DFT results

- tetragonal TiFePtNi (P4mm): r²SCAN magnetic moment per atom 0.72 Bohr magnetons per atom
- TlCdF3 fluoroperovskite (Pm-3m): HSE (remark: doubtful: two programs disagree under PBEsol) V/N 17.7 Å^3/atom
- SnCd3STe3 (P3m1), -1.6% biaxial strain in the (11-20) plane: MS0 energy difference ΔE with respect to the unstrained lattice 2.905 meV/atom, average in-plane stress (tensile positive) -0.831 GPa
- orthorhombic MgSiN2 (Pna21), at 6 GPa: MN15 theoretical energy gap 7.58 eV; vs lab value: MgSiN2 (wurtzite-type superstructure, orthorhombic, Pna21) at ambient pressure: band gap = 5.6 eV (powder, X-ray absorption and emission spectroscopy)